H_i[0] in rhombohedral Hf5CN4 (#166) (30-atom cell, from the pure elements) was studied in GGA-PBEsol, where its defect formation energy equals 1.42 eV. A sheet of rhombohedral Hg2PBr (#160) (2 layers) was studied in PBE+D3(BJ) (remark: doubtful), where its work function Φ equals 3.87 eV. Within revPBE, a (10-10)-oriented rhombohedral PdAu surface (#166) (5.7 Å film) (remark: doubtful: it includes the strain energy of another functional's geometry) is found to have a surface energy of 1.16 J/m^2. The (101) surface of Hf2Ga (I4/mcm) (6.2 Å film) was studied in GGA-PBE, where its near-Fermi-level density of states (DOS, window half-width ≈ 0.2 eV) equals 0.803 states/eV per atom. Within MACE-MPA-0 (machine-learned potential), the (100) surface of InGaAs2 (C2) (8.4 Å film) is found to have a surface energy of 0.47 J/m^2. Within r²SCAN, O_N (next to 2 Ti and 4 Zr) in orthorhombic Zr4TiCN4 (#71) (12.5% O) is found to have a near-Fermi-level density of states (DOS, window half-width ≈ 0.4 eV) of 0.324 states/eV per atom. Within PBE+D3, Cd_Ga in trigonal In3GaSe2S2 (#156) (under -3% of biaxial strain in the (0001) plane, 1 in 4) (remark: doubtful) is found to have a total magnetic moment per cell of 0.469 μB and a maximum site-projected spin moment of 0.044 μB. Within vdW-DF2, V_Zn[0] in monoclinic Cu7Zn (#10) (32-atom cell, Zn-rich) (remark: doubtful: it includes the strain energy of another functional's geometry) is found to have a defect formation energy of 0.14 eV. GeSb2S2Te2 (R3m) was studied in HSE03, where its computed energy band gap equals 0.93 eV. Within GGA-PBEsol, a (010)-oriented orthorhombic ScAlN2 surface (#33) (6.8 Å film) is found to have a surface energy of 1.85 J/m^2. orthorhombic In4PAs3 (#38) was studied in LDA (remark: doubtful), where its Debye temperature from elastic constants equals 242.8 K. a (001)-oriented C54-TiSi2 surface (10.6 Å film) was studied in r²SCAN, where its work function Φ equals 3.71 eV. Experiment gives TiSi2 (Fddd) a work function of 4 eV. A sheet of 2H-WS2 (2 layers) was studied in HSE06@PBE, where its CBM depth below vacuum equals 3.59 eV. Experimentally, WS2 (R3m) has an electron affinity of 3.62 eV (film, 1 layer, inverse photoemission with UPS). Within GGA-PBEsol, O_N (next to 2 In and 4 Sc) in tetragonal ScInN2 (#123) (1 in 16) is found to have a substitutional energy of -2.54 eV. The (001) surface of MnTe2 (Pa-3) (10.1 Å film) was studied in GGA-PBE (remark: doubtful), where its near-Fermi-level density of states (DOS, window half-width ≈ 0.2 eV) equals 0.591 states/eV per atom and its spin polarisation in the vicinity of the Fermi level equals 0.49 %. The (11-20) facet of yuanjiangite (AuSn) (8.6 Å film) was studied in LDA, where its near-Fermi-level density of states (DOS, window half-width ≈ 0.2 eV) equals 0.423 states/eV per atom.